First-principles data

With r²SCAN+rVV10, we obtain for Zr2CuGa3 in Cm a bulk modulus of 132 GPa.

With r²SCAN+rVV10, we obtain for tetragonal O2 Pb1 Y2 in I4/mmm a bulk modulus of 69 GPa.

Calculations on beta-LiGaO2 with r²SCAN+rVV10 yield a bulk modulus of 98 GPa.

With DFT-r2SCAN, we obtain for cubic Ni2 Si1 Zn3 in Fd-3m a bulk modulus of 153 GPa.

With DFT-r2SCAN, we obtain for tetragonal Sc1 Si1 Sm1 in I4/mmm a bulk modulus of 75 GPa.

With DFT-r2SCAN, we obtain for monoclinic Fe1 Ni1 Sb4 in P21/c a bulk modulus of 87 GPa.

With DFT-r2SCAN, we obtain for BiGeTe3 in R-3 a bulk modulus of 16 GPa.

Calculations on orthorhombic Hf3 O1 Zn1 in Cmcm with DFT-r2SCAN yield a bulk modulus of 161 GPa.

With r²SCAN+rVV10, we obtain for tetragonal Cd1 Mg1 P4 Si2 in I-4 a bulk modulus of 83 GPa.

With DFT-r2SCAN, we obtain for orthorhombic Fe6 Sn6 Tb1 in Cmcm a bulk modulus of 105 GPa.

With r²SCAN+U, we obtain for triclinic Ba1 Cr1 O7 P2 in P-1 a bulk modulus of 61 GPa.

Calculations on monoclinic Ni1 Y2 in C2/m with DFT-r2SCAN yield a bulk modulus of 52 GPa.

Calculations on hexagonal Ag5 Sr1 in P6/mmm with DFT-r2SCAN yield a bulk modulus of 70 GPa.

When WO3 (P21/c) is measured, the bulk modulus is 27 GPa. With DFT-r2SCAN, we obtain for α-WO3 in P4/nmm a bulk modulus of 165 GPa.

With r²SCAN+rVV10, we obtain for rhombohedral As2 Pb3 in R-3m a bulk modulus of 41 GPa.

Calculations on triclinic Ga15 Ge4 Mo1 Sb8 Te4 in P1 with r²SCAN+rVV10 yield a bulk modulus of 54 GPa.

Calculations on NiAs-type PtSn in P63/mmc with DFT-PBEsol yield a bulk modulus of 148 GPa.

With DFT-r2SCAN, we obtain for tetragonal Cd5 O1 S4 in I-4 a bulk modulus of 68 GPa.

Calculations on orthorhombic N5 Y1 Zr4 in Immm with DFT-r2SCAN yield a bulk modulus of 242 GPa.

With DFT-r2SCAN, we obtain for MgPd2Sn2 in Pmmn a bulk modulus of 99 GPa.

Calculations on LaGaSi in I41md with r²SCAN+rVV10 yield a bulk modulus of 83 GPa.

Calculations on orthorhombic As1 Cu1 Ge1 Se1 in Pca21 with DFT-r2SCAN yield a bulk modulus of 69 GPa.

Calculations on monoclinic N3 O2 Zr8 in C2/m with DFT-r2SCAN yield a bulk modulus of 183 GPa.

As measured, O4 Ti1 Zn2 (alloy, Fd-3m) has a bulk modulus of 162 GPa (synchrotron XRD in a diamond-anvil cell). Calculations on orthorhombic O4 Ti1 Zn2 in Imma with DFT-r2SCAN yield a bulk modulus of 177 GPa.

With DFT-r2SCAN, we obtain for orthorhombic Er3 Ga1 S6 in Cmc21 a bulk modulus of 73 GPa.

With DFT-r2SCAN, we obtain for Al17O21N3 in P1 a bulk modulus of 223 GPa.

Calculations on inverse Heusler Fe2NiGa with DFT-r2SCAN yield a bulk modulus of 178 GPa.

Calculations on triclinic As2 Co2 O8 Sr1 in P-1 with r²SCAN+U yield a bulk modulus of 73 GPa.

With DFT-r2SCAN, we obtain for tetragonal Ag1 In1 S4 Zn2 in I-4 a bulk modulus of 70 GPa.

With DFT-r2SCAN, we obtain for cubic Ba3 In4 Ir4 in I-43m a bulk modulus of 83 GPa.

Calculations on orthorhombic B3 Ni1 Rh3 in Pnma with DFT-r2SCAN yield a bulk modulus of 300 GPa.

Calculations on cubic Co4 Fe3 Mn1 in Im-3m with DFT-r2SCAN yield a bulk modulus of 204 GPa.